Simulation summary

## Hf2S8TiZr in #82
DFT (PBEsol) results
cell volume per atom: 19.7 A^3/atom

## IrPt in Cmmm
DFT (PBEsol) results
cell volume per atom: 14.8 A^3/atom

## PbGe3S4 in Pm
rev-vdW-DF2 results
cell volume per atom: 22.2 A^3/atom

## Nb2P3Ta in #43, +0.75% biaxial strain in the (001) plane
DFT (PBEsol) results
cell volume per atom: 15.6 A^3/atom

## KBiZr2O6 in Pmm2, at 2.5 GPa
MACE-MPA-0 (machine-learned potential) results
cell volume per atom: 14.8 A^3/atom

## HfO5Sc2 in #36, -1.2% uniaxial strain along [100]
WC results
cell volume per atom: 13.2 A^3/atom

## IrO4Ru in #65, -0.75% biaxial strain in the (100) plane
r2SCAN meta-GGA results
cell volume per atom: 10.5 A^3/atom

## GeO4Si in #173
DFT (PBE) results
cell volume per atom: 16.9 A^3/atom

## pyrite-type Bi2Pt
DFT-LDA results
cell volume per atom: 24.6 A^3/atom
lab value: volume = 25.09 Å³/atom (diffraction)

## chalcopyrite InLiTe2
DFT (PBE) results
cell volume per atom: 33.9 A^3/atom

## HfO4Zr in #115
DFT (PBE) results
cell volume per atom: 11.4 A^3/atom

## C4NbWZr2 in #12, +1.2% uniaxial strain along [100]
DFT (PBEsol) results
cell volume per atom: 11.6 A^3/atom

## HfMg4O8Si in #12, +1% uniaxial strain along [010]
PET-OMAD-S (machine-learned potential) results
cell volume per atom: 10.7 A^3/atom

## As3In4N in #65
DFT (PBE) results
cell volume per atom: 21.1 A^3/atom

## FeHf2NbO8 in #35
DFT (PBEsol) results
cell volume per atom: 11.7 A^3/atom

## Al2LaO6Sc in #164
PET-OMAD-S (machine-learned potential) results
cell volume per atom: 11.8 A^3/atom

## AsCdTb in #187
MACE-MPA-0 (machine-learned potential) results
cell volume per atom: 23.2 A^3/atom

## InN2Sc in #115
DFT (PBE) results
cell volume per atom: 15.3 A^3/atom

## NaEuZn2 in P4/mmm
DFT (PBE) results
remark: not the ground state
cell volume per atom: 25.1 A^3/atom

## AlSb in #194, at 0.5 GPa
DFT (PBE) results
cell volume per atom: 23.6 A^3/atom
lab value: AlSb (F-43m) at ambient pressure: volume = 28.86 Å³/atom (diffraction)

## LuO6Y3 in #146
MACE-MPA-0 (machine-learned potential) results
cell volume per atom: 14.6 A^3/atom

## Sn2GeSiO8 in C2/m
r2SCAN meta-GGA results
cell volume per atom: 10.2 A^3/atom

## C3HfNbTa in #107
SevenNet-l3i5 (machine-learned potential) results
cell volume per atom: 11.8 A^3/atom

## AgCuInSn in #6
PET-OMAD-S (machine-learned potential) results
cell volume per atom: 19.5 A^3/atom